First-principles data

(100)-oriented monoclinic Cu2NiCl6 surface (C2/m) by r2SCAN+U → surface energy σ 0.11 J m-2
Ba4Sc2Cr4HfV2As2O8 (P4/mmm) by r²SCAN → incompressibility 101 GPa
L12 MnNi3 by r²SCAN → cell volume per atom 11.2 A^3/atom [expt.: volume 11.60 Å³/atom (diffraction)]
orthorhombic TiTa2O7 (Imma) by r2SCAN+rVV10 → formation energy per atom -3.19 eV per atom
NaMoAsS (R3m) by HSE → theoretical minimum direct energy gap 1.69 eV
hexagonal ReBe2 (P6/mmm) by r²SCAN → cell volume per atom 9.7 A^3/atom
tetragonal Cs9Au7Sn2 (P-42m) by r²SCAN → formation energy per atom -0.29 eV per atom
monoclinic Al2V2O7 (C2/c) by HSE (remark: the magnetic order is undecided) → magnetic moment per atom 0.18 μB per atom
HoMnPS (P21/m) by r2SCAN+rVV10 → D_calc 5.34 g/cm^3, ΔE vs. competing phases 77 meV atom⁻¹
trigonal stannous nitride (Sn3N2) (P-3m1) by r2SCAN+rVV10 → formation energy per atom 0.07 eV per atom
rhombohedral Nb3W3Mn7 (R3m) by r²SCAN → D_calc 10.70 g/cm^3, ΔE vs. competing phases 55 meV atom⁻¹, E_coh per atom 5.04 eV per atom, total density of states (TDOS) at EF 0.78 per eV per atom
monoclinic FeAlO3 (C2/m) by r2SCAN+U → D_calc 4.18 g/cm^3
monoclinic Ba3Zn3N4 (C2/m) by r²SCAN → cell volume per atom 23.8 A^3/atom
trigonal AlMo2(BO3)3 (P-3c1) by r2SCAN+U → formation energy per atom -2.60 eV per atom
rhombohedral LiYTeS (R3m) by HSE → theoretical minimum direct energy gap 2.91 eV, theoretical SOC-corrected band gap 1.44 eV
AgSnBr3 (R3c) by r2SCAN+rVV10 → magnetic moment per atom 0.00 μB per atom